Simulation summary

## rhombohedral NaCd<sub>2</sub>Zn<sub>2</sub>As<sub>3</sub> in #166
r²SCAN results
hydrostatic pressure coefficient of the energy gap: 90.3 meV/GPa
calculated V(dE_g/dV): -3.79 eV
calculated direct band gap deformation potential ∂E<sub>g</sub>,dir/∂ln V: -3.79 eV
inverse volume compressibility: 41.9 GPa

## MnGeO3 in C2/c
r2SCAN+U results
hydrostatic pressure coefficient of the energy gap: -15.0 meV/GPa
calculated V(dE_g/dV): 1.65 eV
volume scaling exponent of the magnetic moment: 0.08
inverse volume compressibility: 110 GPa

## sphene (calcium titanium silicate) in #15
r²SCAN results
hydrostatic pressure coefficient of the energy gap: 23.6 meV/GPa
calculated V(dE_g/dV): -3.10 eV
calculated direct band gap deformation potential ∂E<sub>g</sub>,dir/∂ln V: -2.25 eV
inverse volume compressibility: 132 GPa
measured: bulk modulus 131.4 GPa (titanite structure, A2/a, isothermal, high-pressure phase, fit to data above 3.6 GPa, K' fixed at 4, high-pressure X-ray diffraction)

## monoclinic CaGeSe<sub>2</sub> in #6
r2SCAN+rVV10 results
hydrostatic pressure coefficient of the energy gap: -50.5 meV/GPa
calculated V(dE_g/dV): 2.17 eV
calculated direct band gap deformation potential ∂E<sub>g</sub>,dir/∂ln V: 2.14 eV
inverse volume compressibility: 43.0 GPa

## huntite-type YFe3(BO3)4 in R32
r2SCAN+U results
hydrostatic pressure coefficient of the energy gap: 15.2 meV/GPa
calculated V(dE_g/dV): -2.65 eV
calculated direct band gap deformation potential ∂E<sub>g</sub>,dir/∂ln V: -2.68 eV
volume scaling exponent of the magnetic moment: 0.04
inverse volume compressibility: 174 GPa

## NaIO3 in Pnma
r²SCAN results
hydrostatic pressure coefficient of the energy gap: -24.3 meV/GPa
calculated V(dE_g/dV): 0.81 eV
calculated direct band gap deformation potential ∂E<sub>g</sub>,dir/∂ln V: 0.91 eV
inverse volume compressibility: 33.3 GPa

## trigonal AgInP<sub>2</sub>Se<sub>6</sub> in #163
r2SCAN+rVV10 results
hydrostatic pressure coefficient of the energy gap: -3.7 meV/GPa
calculated V(dE_g/dV): 0.09 eV
calculated direct band gap deformation potential ∂E<sub>g</sub>,dir/∂ln V: 0.55 eV
inverse volume compressibility: 24.7 GPa

## Rb2AgLuF6 in I4/m
r²SCAN results
hydrostatic pressure coefficient of the energy gap: -24.4 meV/GPa
calculated V(dE_g/dV): 1.08 eV
calculated direct band gap deformation potential ∂E<sub>g</sub>,dir/∂ln V: 0.82 eV
inverse volume compressibility: 44.3 GPa

## orthorhombic Zn<sub>2</sub>AlO<sub>2</sub>N in #36
r²SCAN results
hydrostatic pressure coefficient of the energy gap: 22.3 meV/GPa
calculated V(dE_g/dV): -3.65 eV
calculated direct band gap deformation potential ∂E<sub>g</sub>,dir/∂ln V: -3.62 eV
inverse volume compressibility: 164 GPa

## CsCd4P3 in P4/mmm
r2SCAN+rVV10 results
hydrostatic pressure coefficient of the energy gap: -3.7 meV/GPa
calculated V(dE_g/dV): 0.13 eV
calculated direct band gap deformation potential ∂E<sub>g</sub>,dir/∂ln V: 0.13 eV
inverse volume compressibility: 34.7 GPa

## YVSbO6 in Cc
r2SCAN+U results
hydrostatic pressure coefficient of the energy gap: -5.6 meV/GPa
calculated V(dE_g/dV): 0.85 eV
calculated direct band gap deformation potential ∂E<sub>g</sub>,dir/∂ln V: 0.58 eV
volume scaling exponent of the magnetic moment: 0.31
inverse volume compressibility: 153 GPa

## AgGaO2 in Pna21
r²SCAN results
hydrostatic pressure coefficient of the energy gap: 1.0 meV/GPa
calculated V(dE_g/dV): -0.11 eV
inverse volume compressibility: 110 GPa
measured: AgGaO2 (delafossite, R-3m): bulk modulus 172 GPa (powder, high-pressure X-ray diffraction)